compound, symmetry, system, expt., method, remark, result
ZnSe, -, under biaxial strain of +3.6% in the (001) plane, unstrained ZnSe (F-43m): band gap = 2.7 eV (bulk), WC, -, theoretical band gap 1.03 eV
CoNiZnSn, P4mm, "+2.4% biaxial strain in the (001) plane, other dimensions held", -, DFT (PBE), -, net moment 0.20 μB/atom
MgO, P4_2/mnm, -, "MgO (Fm-3m): volume = 9.35 Å³/atom (300 K, diffraction)", PET-MAD-S 1.6 (machine-learned potential), -, volume 12.4 Å³/atom
AuPt, R-3m, -, -, DFT-LDA, doubtful: it includes the strain energy of another functional's geometry, energy relative to the Pm structure -32.85 meV/atom
WN, P6_3mc, -, WN (phase not stated): Young's modulus = 390 GPa (single crystal), r2SCAN meta-GGA, -, density of states within about 0.2 eV of the Fermi level 0.666 states/eV per atom; mean Fermi velocity 4.069 10⁵ m/s; shear modulus (Hill average) 68.18 GPa; Young's modulus (Hill average) 191.0 GPa; elastic constant C11 362.1 GPa; elastic constant C12 272.7 GPa
ReW2O9, P-3m1, -, -, MACE-MPA-0 (machine-learned potential), -, volume 14.1 Å³/atom
PtCrO2, C2/m, under biaxial strain of +1% in the (010) plane, -, CHGNet 0.3.0 (machine-learned potential), -, volume 11.8 Å³/atom
ZnMnS2, Cm, under biaxial strain of -0.5% in the (001) plane, -, r2SCAN+rVV10, -, theoretical band gap 2.07 eV
AlGaIn2Sb4, P-4m2, +1% uniaxial strain parallel to [001], -, PBE+D3(BJ), -, "energy relative to the unstrained cell 0.424 meV/atom; uniaxial stress, positive in tension 0.434 GPa"
SnMg2SiO6, R3, -, -, DFT-LDA, doubtful: it includes the strain energy of another functional's geometry, energy of formation -2.72 eV/atom
NbO2, I4_1/amd, at 6 GPa, -, r2SCAN meta-GGA, -, density of states within about 0.2 eV of the Fermi level 0.221 states/eV per atom; enthalpy relative to the fluorite structure -127.9 meV/atom
Cr2CuS4, P2/m, -, -, DFT (PBE), -, density 4.208 g/cm³; mean distance to the nearest neighbour 2.391 Å; lattice constant a 5.687 Å; lattice constant b 3.472 Å; lattice constant c 5.918 Å; β of the conventional cell 92.61 °
AlGa5N6, Cm, "(001) biaxial strain, ε∥ = +1.6%, ε⊥ = 0", -, DFT (PBEsol), -, mean distance to the nearest neighbour 1.946 Å; shortest distance from Al to its first shell of neighbours 1.918 Å; longest distance from Al to its first shell of neighbours 1.927 Å
HgCs2Se2, Pbam, -, "optical gap = 2.9 eV (powder, diffuse reflectance onset)", HSE06@PBE, -, theoretical smallest direct gap 2.841 eV
L12 Zn3Mn, -, spins antiparallel between neighbouring (111) planes, -, DFT (PBE), -, density 7.528 g/cm³; mean distance to the nearest neighbour 2.695 Å
Sr2RuTiO6, P4/mmm, at 8 GPa, -, DFT (PBE), -, lattice constant a 3.878 Å; lattice constant c 7.830 Å; density 5.925 g/cm³; mean distance to the nearest neighbour 2.093 Å; mean distance from the Ti site to its 6 nearest neighbours 1.935 Å
Sb2AsPSe8, -, ultrathin sheet, -, r2SCAN meta-GGA, -, ionization energy 5.48 eV
WTaO4, I-4m2, -, -, vdW-DF-C09, -, density of states within about 0.2 eV of the Fermi level 0.222 states/eV per atom
TiHfGe2Si2, C2, +1.6% axial strain along [001] at fixed cross-section, -, r2SCAN meta-GGA, -, mean distance to the nearest neighbour 2.647 Å; shortest distance from Ti to its first shell of neighbours 2.662 Å; longest distance from Ti to its first shell of neighbours 3.370 Å
GaInSeTe, R3m, "(0001) biaxial strain, ε∥ = +2.4%, ε⊥ = 0", -, RPBE+D3, -, "energy relative to the unstrained cell 8.382 meV/atom; mean in-plane stress, positive in tension 1.843 GPa"
C, R-3, -, "C (diamond, Fd-3m): bulk modulus = 435 GPa", Tersoff (force field), -, bulk modulus 419 GPa
Mg2Si, Fm-3m, -, bulk modulus = 55 GPa, PET-OMat-S (machine-learned potential), -, bulk modulus 61 GPa
LaS, Fm-3m, on the lattice of LaSe, "unstrained LaS (NaCl type, Fm-3m): Debye temperature = 276 K (calorimetric, from specific heat at helium temperatures)", MACE-MPA-0 (machine-learned potential), -, longitudinal speed of sound in a polycrystal 4.110 km/s; transverse speed of sound in a polycrystal 2.366 km/s; elastic Debye temperature 256.4 K
SnHfSe4, P4/mmm, at 1 GPa, -, r2SCAN+rVV10, -, density of states within about 0.2 eV of the Fermi level 0.545 states/eV per atom
Al4CoMo, R-3m, -, -, EAM (force field), doubtful: it relaxed to a cell whose proportions differ from the given one's by over 8%, volume 18.4 Å³/atom
SiC, P6_3/mmc, -, -, vdW-DF2, -, lowest optical phonon at the zone centre (negative if imaginary) 26.54 cm⁻¹
MnP-type NiGe, -, under biaxial strain of -0.8% in the (001) plane, -, PET-OMAD-S (machine-learned potential), -, "energy relative to the unstrained cell 1.030 meV/atom; mean in-plane stress, positive in tension -1.575 GPa"
quartz (SiO2), P3_221, under biaxial strain of +2.4% in the (0001) plane, "SiO2 (amorphous): electron mass = 0.5 m_e (film, tunnelling effective mass, thermally grown thin oxide, Fowler-Nordheim tunnelling)", DFT (PBE), -, mean electron mass 2.41 m_e
Ga4NAs2Sb, Pmm2, -, -, PET-OMat-S (machine-learned potential), without LO-TO splitting, top optical phonon 515 cm-1
B20 RuGe, -, -, -, PET-MAD-S 1.6 (machine-learned potential), -, bulk modulus 151 GPa
Nb2NiMn2O8, C2/c, -, -, r2SCAN meta-GGA, -, largest spin moment on one atom 4.460 μB
CaHF, F-43m, -, -, DFT (PBEsol), -, lattice constant a 5.398 Å; density 2.538 g/cm³; mean distance to the nearest neighbour 2.337 Å